First-principles data

trigonal NaCaInF₆ in P3, trigonal was studied in r2SCAN meta-GGA, where its V/N equals 11.6 Å3/atom.
tetragonal BaMnAlIn₂ in P4/mmm, tetragonal was studied in DFT (PBEsol), where its V/N equals 24.1 Å3/atom.
monoclinic Ag₄AlIn₃Se₈ in C2, monoclinic was studied in HSE06 hybrid DFT, where its V/N equals 27.3 Å3/atom.
Within DFT (PBEsol), Sc4Au3Sn in R-3m is found to have a V/N of 19.6 Å3/atom.
Within r2SCAN meta-GGA, orthorhombic MoB in Pnma, orthorhombic is found to have a V/N of 10.3 Å3/atom. Measurements on MoB (I41/amd) find a volume of 10.23 Å³/atom (diffraction).
Within SevenNet-0 (machine-learned potential), monoclinic TlHF₂ in C2/m, monoclinic is found to have a V/N of 20.0 Å3/atom.
monoclinic ordered W₀.₅Mo₀.₅S₂ in Cm, monoclinic was studied in rev-vdW-DF2, where its V/N equals 18.0 Å3/atom.
CdIn2SiAs4 in I-42m was studied in PBEsol0, where its V/N equals 25.3 Å3/atom.
monoclinic Tl₂SeSO₄F₂ in Pm, monoclinic was studied in HSE06 hybrid DFT, where its V/N equals 20.9 Å3/atom.
Mg2GeO4 in Pbam was studied in MS-PBEl, where its V/N equals 9.9 Å3/atom. As measured, Mg2GeO4 (Fd-3m) has a volume of 10.01 Å³/atom (diffraction).
tetragonal ZrTiZnGa in I4̄m2, tetragonal was studied in PET-MAD-S 1.6 (machine-learned potential), where its V/N equals 16.9 Å3/atom.
tetragonal Sc₃BC₃ in P4/mmm, tetragonal was studied in PET-OMat-S (machine-learned potential), where its V/N equals 12.3 Å3/atom.
monoclinic TiAlV₂C₄ in C2/m, monoclinic was studied in DFT (PBEsol), where its V/N equals 9.1 Å3/atom.
TiTa2Si4Ge2 in P1 was studied in DFT (PBEsol), where its V/N equals 14.6 Å3/atom.
Within PET-OMat-S (machine-learned potential), hexagonal Zr₂CrTi₃ in P6₃/mmc, hexagonal is found to have a V/N of 18.2 Å3/atom.
Zr3SnSi in Cmmm was studied in N12, where its V/N equals 20.1 Å3/atom.